AuPt5V4 [P4/mmm, No. 123]; GGA-PBEsol; volume 14.2 Å³/atom
HgTe (mercury telluride) [Cm, No. 8]; Stillinger-Weber (force field); volume 33.7 Å³/atom; vs experiment: HgTe (F-43m): volume = 34.01 Å³/atom (diffraction)
Ag5Au3CuSn2 [Cm, No. 8]; GGA-PBEsol; volume 18.2 Å³/atom
C2SiZr [Cm, No. 8]; r2SCAN meta-GGA; volume 12.9 Å³/atom
AlCu9In2 [Immm, No. 71]; PET-OMat-S (machine-learned potential); volume 13.6 Å³/atom
Ir5Nb2Ta2 [Immm, No. 71]; MACE-MPA-0 (machine-learned potential); volume 15.9 Å³/atom
CaGe2Rh2 [I4/mmm, No. 139]; r2SCAN+rVV10; volume 17.7 Å³/atom
N3NbSr2 [C2/c, No. 15]; PET-MAD-S 1.6 (machine-learned potential); volume 17.6 Å³/atom
ordered Bi2Se0.5Te2.5 [P2/m, No. 10]; rev-vdW-DF2; volume 33.9 Å³/atom
CuScSrTe3 [P21/m, No. 11]; r2SCAN+rVV10; volume 28.5 Å³/atom
Mo6Nb2Ta [C2/m, No. 12]; GGA-PBEsol; volume 16.0 Å³/atom
AuMnZn2 [I-4m2, No. 119]; GGA-PBEsol; volume 14.4 Å³/atom
Al2Se4Te [I4/m, No. 87]; r2SCAN meta-GGA; volume 26.9 Å³/atom
Ni2Pd4Pt3 [Fmm2, No. 42]; GGA-PBEsol; volume 13.9 Å³/atom
Zn5S4Se [I-4]; Stillinger-Weber (force field); volume 20.6 Å³/atom
BePb3S4 [P-43m, No. 215]; MACE-MPA-0 (machine-learned potential); volume 29.0 Å³/atom